Computed values

We ran LDA on a (001)-oriented surface of thorium germanate (No. 88) (t_film = 11.5 Å) and found that its ionization potential is 7.06 eV.
When a (112̄0)-oriented surface of InGaAlAs₃ (No. 156) (t_film = 8.2 Å) is calculated with PBEsol, the ionization potential is 5.12 eV.
We ran HSE06 on a 2D form of CuGaBr₄ (No. 10) (number of layers: 1) and found that its ionization potential is 6.25 eV.
We ran PBE on the (010) surface of Bi2Sb2Se3Te3 (Cm) (8.4 Å film) and found that its ionization potential is 5.19 eV.
When a (010)-oriented surface of Te₂GeO₆ (No. 14) (t_film = 13.7 Å) is calculated with PBEsol+D3(BJ), the ionization potential is 6.54 eV.
When a 2D form of MoSeTe (No. 186) (N = 3 layers) is calculated with rev-vdW-DF2 (remark: doubtful), the ionization potential is 5.73 eV.
Experimentally, BaZn2P2 (I4/mmm) has an ionisation energy of 4.9 eV (powder, photoelectron yield spectroscopy). We ran PBEsol on a (100)-oriented surface of ThCr2Si2-type BaZn₂P₂ (t_film = 4.0 Å) and found that its ionization potential is 3.44 eV.
When a (110)-oriented surface of zinc-blende copper(I) chloride (t_film = 11.2 Å) is calculated with LDA, the ionization potential is 5.70 eV.
When a 2D form of LaYO₂I₂ (No. 74) (number of layers: 1) is calculated with optB88-vdW, the ionization potential is 6.37 eV.
We ran PBE+D3(BJ) on a sheet of In3GaSe4 (Cm) (1 layer) (remark: doubtful) and found that its ionization potential is 6.00 eV.
Experimentally, the (110) surface of ZnS (F-43m) has an ionisation energy of 7.5 eV ((110) face, photoemission). We ran rev-vdW-DF2 on a (110)-oriented surface of sphalerite (zinc sulfide) (t_film = 3.8 Å) and found that its ionization potential is 6.24 eV.
We ran r2SCAN on the (001) surface of diamond-cubic Ge (Fd-3m) (8.6 Å film, hydrogen-capped) and found that its ionization potential is 4.94 eV.
We ran optB88-vdW on the (10-10) surface of GaVC2 (P63mc) (11.4 Å film) and found that its ionization potential is 4.04 eV.
We ran HSE06+D3(BJ) on the (001) surface of rutile MgF2 (P42/mnm) (7.6 Å film) and found that its ionization potential is 9.46 eV.
When a (100)-oriented surface of guanajuatite (bismuth selenide) (t_film = 17.5 Å) is calculated with PBE, the ionization potential is 5.35 eV.
As measured, Sb2Se3 (orthorhombic, Pbnm setting, Pnma) has an ionisation energy of 5.13 eV ((100) face, XPS valence band edge and secondary electron cut-off). We ran LDA on a sheet of Sb2Se3 (Pnma) (3 layers) and found that its ionization potential is 5.22 eV.
We ran LAK on a sheet of WMoO6 (Pmc21) (2 layers) (remark: doubtful) and found that its ionization potential is 9.13 eV.
When a (100)-oriented surface of orthorhombic yttrium chromite (t_film = 8.4 Å) is calculated with r2SCAN (remark: not the ground state), the ionization potential is 4.72 eV.
When a 2D form of WMoS₃Se (No. 8) (N = 2 layers) is calculated with PBE+D3(BJ) (remark: doubtful), the ionization potential is 4.77 eV.
We ran PBE+D3(BJ) on a 2D form of BiSbSe₂Te (No. 10) (N = 2 layers) and found that its ionization potential is 5.27 eV.
When a (010)-oriented surface of lanthanum tantalate (No. 13) (t_film = 5.7 Å) is calculated with PBE0@PBE, the ionization potential is 8.33 eV.
We ran SCAN on a (010)-oriented surface of SnGe₂N₄ (No. 11) (t_film = 4.8 Å) and found that its ionization potential is 6.12 eV.
We ran HSE06@PBE on a (001)-oriented surface of K₂MgH₂F₂ (No. 139) (t_film = 13.3 Å) and found that its ionization potential is 5.14 eV.
When a (101)-oriented surface of thallium gallium telluride (No. 140) (t_film = 5.3 Å) is calculated with LAK, the ionization potential is 4.96 eV.